First-principles data

cubic SrZrO₃ (Pm3̄m) / r²SCAN (remark: doubtful) / directionally averaged hole effective mass (harmonic mean): 1.308 m_e
B1 NaBr / HSE06 / theoretical bandgap: 5.3 eV [measured: band gap = 7.1 eV]
fluorite-type PbF₂, (001)-plane biaxial strain: +2.4%, cell clamped out of plane / PET-OMAD-S (machine-learned potential) / strain-induced change in total energy: 8.965 meV/atom / mean in-plane stress (negative in compression): 3.454 GPa
Sr₂TiMoO₆ (I4/m) / PBEsol / density of states N(E) averaged over approximately EF ± 0.2 eV: 0.316 states/eV per atom / maximum spin magnetic moment on a single atom: 0.000 Bohr magnetons
SnC (P63mc) / AM05 / theoretical bandgap: 1.0 eV
PbHfO₃ (P4mm) / PBE+rVV10L / formation energy from the elements: -2.6 eV/atom
GeScBiTe₄ (Cccm) / LDA (remark: doubtful: it includes the strain energy of another functional's geometry) / formation energy from the elements: -0.4 eV/atom
MoRh (R3̄m), (0001)-plane biaxial strain: +2%, cell clamped out of plane / PBEsol / theoretical bandgap: 0.0 eV [measured: unstrained MoRh (phase not stated): band gap = 0 eV (a metal, no gap)]
c-BP, (001)-plane biaxial strain: +3%, cell clamped out of plane / PBEsol / lowest optical phonon frequency at Γ (imaginary shown as negative): 760.6 1/cm
Ta₂WS₆ (Cm), (001) plane strained biaxially by +1% / PBE+D3(BJ) / maximum first-shell S–neighbour separation r_max: 2.468 angstrom / relative change in the (001) interplanar spacing: -0.264 %
La₄N₂Se₃ (Pnnm) / HSE06@PBE / theoretical Eg^dir: 2.269 eV
ordered Cd₀.₅Zn₀.₅SiO₃ (R3) / PBE (remark: doubtful) / directionally averaged hole effective mass (harmonic mean): 2.027 m_e
HfVO₄ (P2₁) / r²SCAN / maximum spin magnetic moment on a single atom: 1.043 Bohr magnetons
α-quartz SiO₂, (112̄0) plane strained biaxially by -1.5% / PBE+D3(BJ) (remark: doubtful) / directionally averaged hole effective mass (harmonic mean): 2.974 m_e
Sc2InP3 (P-6m2), on the lattice of Sc2GaP3 / PBEsol / density of states N(E) averaged over approximately EF ± 0.2 eV: 0.193 states/eV per atom
ordered PbS₀.₂₅Se₀.₂₅Te₀.₅ (C2/m), -1.5% axial strain in the [100] direction / GFN1-xTB (tight binding) / cell volume per atom: 27 Å³ per atom
In8P7As (Cm), -3% biaxial strain in the (010) plane, other dimensions held / r²SCAN / directionally averaged hole effective mass (harmonic mean): 0.202 m_e / strain-induced change in total energy: 25.50 meV/atom / mean in-plane stress (negative in compression): -5.484 GPa
SrSnF₄ (R3̄m) / HSE06@PBE / theoretical Eg^dir: 5.077 eV
Ge₂SbAsTe₅ (P3m1), (0001) plane strained biaxially by +1% / rev-vdW-DF2 / cell volume per atom: 29 Å³ per atom
ordered Zr₀.₂₅Hf₀.₅Ti₀.₂₅S₂ (C222) / MACE-MPA-0 (machine-learned potential) / cell volume per atom: 23 Å³ per atom
wurtzite AlN (P63mc), -1.6% biaxial strain in the (10-10) plane / r²SCAN+D3(BJ) / lowest optical phonon frequency at Γ (imaginary shown as negative): 249.2 1/cm / ⟨ε∞⟩: 4.156 [measured: unstrained AlN (P63mc): electronic permittivity = 4.6]
KBiTi₂O₆ (Fm3̄m), pressure: 4 GPa / r²SCAN / cell volume per atom: 12 Å³ per atom
HfVAlC (P3m1), P3m1 atomic arrangement with 50% mixed pairs / LDA (VWN) (remark: doubtful: it includes the strain energy of another functional's geometry) / ΔE relative to the P3̄m1 ordered structure (0% unlike pairs): -1.618 meV/atom
ZrTaC2 (P4/mmm), -1.6% biaxial strain in the (001) plane / PBE / relative change in the (001) interplanar spacing: 0.651 %
CdZn2SeTe2 (Cm) / r²SCAN (remark: without LO-TO splitting) / maximum zone-center phonon frequency (no LO-TO splitting): 204 1/cm
AgGaHf2O6 (P4/mmm) / MS2 / density of states N(E) averaged over approximately EF ± 0.2 eV: 0.412 states/eV per atom
Ge₅Si (Imm2), -3% axial strain in the [100] direction / RPBE (remark: without LO-TO splitting) / maximum zone-center phonon frequency (no LO-TO splitting): 368 1/cm
HfNbCN (P3m1) / PBEsol / density of states N(E) averaged over approximately EF ± 0.2 eV: 0.176 states/eV per atom / average Fermi velocity: 4.974 10⁵ m/s
hexagonal ZnTe (P6₃mc) / PBEsol / formation energy from the elements: -0.4 eV/atom [measured: ZnTe (zincblende (B3), F-43m): formation enthalpy = -120 kJ/mol (298 K)]
Hf2SnSiO8 (I-4m2) / HSE06@PBE / theoretical bandgap: 5.1 eV
ordered Hf₀.₄Zr₀.₆O₂ (R3̄m), pressure: 5 GPa / PBE / conduction-band effective mass: 1.01 m_e
WS₂ (P6₃/mmc), (0001) plane strained biaxially by -2% / PBE0 / theoretical bandgap: 2.1 eV [measured: unstrained WS2 (P63/mmc): band gap = 1.38 eV]